TcAg2Zn (P-3m1) by DFT-r2SCAN => average volume per atom 16 Å^3/atom
Ca<sub>4</sub>C<sub>3</sub> (P6/mmm) by DFT-r2SCAN => average volume per atom 28 Å^3/atom
Y<sub>8</sub>MnFe<sub>4</sub>Sc<sub>2</sub>GaO<sub>24</sub> (P2<sub>1</sub>/c) by DFT-r2SCAN => average volume per atom 11 Å^3/atom
Ba<sub>3</sub>V<sub>4</sub>Ag<sub>3</sub> (C2/m), without spin polarization by DFT-r2SCAN => average volume per atom 27 Å^3/atom
La<sub>4</sub>NiSb<sub>5</sub> (P2<sub>1</sub>/c) by r2SCAN+rVV10 => average volume per atom 31 Å^3/atom
Pd2SnBi2 (Cmcm) by r2SCAN+rVV10 => average volume per atom 23 Å^3/atom
Cr<sub>2</sub>ThO<sub>4</sub> (I4<sub>1</sub>/a) by r2SCAN+U => average volume per atom 12 Å^3/atom
VRh<sub>3</sub>Bi<sub>12</sub> (R-3) by r2SCAN+rVV10 => average volume per atom 29 Å^3/atom
Rh<sub>2</sub>Si<sub>3</sub>Bi (P-3m1) by DFT-r2SCAN => average volume per atom 18 Å^3/atom
CoNi<sub>2</sub>P (I-4) by DFT-PBEsol => average volume per atom 10 Å^3/atom
La<sub>3</sub>NiO<sub>4</sub> (P-3m1) by DFT-r2SCAN => average volume per atom 17 Å^3/atom
HfNbS (P4/nmm) by MS2 => average volume per atom 18 Å^3/atom
β-V<sub>2</sub>O<sub>5</sub> by r2SCAN+rVV10 => average volume per atom 11 Å^3/atom [lab value: V2O5 (Pmmn): volume = 12.65 Å³/atom (diffraction)]
Mn<sub>2</sub>Be (I4/mcm) by DFT-r2SCAN => average volume per atom 12 Å^3/atom
Na<sub>4</sub>MoSe<sub>5</sub> (P1) by DFT-r2SCAN => average volume per atom 26 Å^3/atom
RbPaS<sub>3</sub> (Pnma) by HSEsol => average volume per atom 29 Å^3/atom
MgCoO<sub>2</sub> (P3m1) by r2SCAN+U => average volume per atom 12 Å^3/atom
CrMoN2 (P-3m1) by DFT-r2SCAN => average volume per atom 9 Å^3/atom
monoclinic perovskite BiMnO<sub>3</sub> (C2/c) by DFT-HSE06 => average volume per atom 12 Å^3/atom
CaY4ON4 (I4/m) by DFT-r2SCAN => average volume per atom 15 Å^3/atom
TaSn (Pmma) by DFT-r2SCAN => average volume per atom 26 Å^3/atom
PaSn (Immm) by r2SCAN+rVV10 => average volume per atom 30 Å^3/atom
IrSiO<sub>4</sub> (Cmcm) by DFT-r2SCAN => average volume per atom 11 Å^3/atom
Bi<sub>4</sub>Sn<sub>2</sub>Te<sub>9</sub> (C2/m), without spin polarization by r2SCAN+rVV10 => average volume per atom 34 Å^3/atom
Y<sub>2</sub>ZnNiSe<sub>5</sub> (Cm), without spin polarization by r2SCAN+rVV10 => average volume per atom 25 Å^3/atom
Mn<sub>2</sub>BiSb (Pnma) by DFT-r2SCAN => average volume per atom 23 Å^3/atom
BaSiBi (P1) by DFT-r2SCAN => average volume per atom 37 Å^3/atom
zinc-blende GaBi (F-43m) by r2SCAN+rVV10 => average volume per atom 32 Å^3/atom
TaN (C2/m), without spin polarization by DFT-r2SCAN => average volume per atom 11 Å^3/atom [lab value: TaN (P6/mmm): volume = 11.31 Å³/atom (diffraction)]
LuAl<sub>3</sub>O<sub>6</sub> (Pnma) by DFT-r2SCAN => average volume per atom 9 Å^3/atom
YIn<sub>4</sub>N<sub>5</sub> (R3m) by DFT-r2SCAN => average volume per atom 16 Å^3/atom
FeWN<sub>2</sub> (P6<sub>3</sub>/mmc) by DFT-r2SCAN => average volume per atom 10 Å^3/atom